Q: What does rev-vdW-DF2 give for W2SSe3 (No. 12) (+4.5% shear strain between [010] and [100])?
A: The theoretical band gap is 0.89 eV.

Q: What does HSE06@PBE give for SnGe2Si3N8 (No. 6) (at 15 GPa)?
A: The theoretical band gap is 4.04 eV.

Task: estimate the r2SCAN result for CoPtNi2Si4 (No. 6) (+2% uniaxial strain along [001], other dimensions held).
Answer: theoretical band gap 0.00 eV

As measured, Ag2CO3 (P21/m) has a band gap of 2.5 eV (monoclinic).
Task: estimate the PBE+D3(BJ) result for monoclinic silver carbonate.
Answer: theoretical band gap 0.53 eV

Task: estimate the PBE0 result for GeSi2O6 (No. 21) (-1% uniaxial strain along [001]).
Answer: theoretical band gap 7.43 eV

Measurements on unstrained Mn2V2O7 (beta, monoclinic thortveitite-like, C2/m) find a band gap of 1.75 eV (powder, UV-vis diffuse reflectance).
Task: estimate the B3LYP result for thortveitite-type manganese pyrovanadate (+3% biaxial strain in the (100) plane).
Answer: theoretical band gap 1.76 eV

Q: What does PBE give for YInAlN3 (No. 156)?
A: The theoretical band gap is 1.61 eV.

Task: estimate the LDA+SOC result for ZrTe2 (P-3m1) (-1% biaxial strain in the (0001) plane).
Answer: theoretical band gap 0.00 eV

In the lab, AlAs (F-43m) shows a band gap of 2.2 eV (zinc blende, 300 K).
Q: What does GW (G₀W₀@LDA) give for AlAs (aluminum arsenide)?
A: The theoretical band gap is 1.92 eV.

Q: What does LDA give for GaAlSb2 (No. 160) (-0.75% uniaxial strain along [0001])?
A: The theoretical band gap is 0.33 eV.

Q: What does PBEsol give for an ultrathin sheet of Al2SeS (on the lattice of Ga2SeS)?
A: The theoretical band gap is 2.04 eV.

In the lab, unstrained LiNbO3 (R3c) shows a band gap of 3.9 eV.
Q: What does HSE06@PBE give for ferroelectric lithium niobate (No. 161) (+2.4% biaxial strain in the (11-20) plane)?
A: The theoretical band gap is 5.37 eV.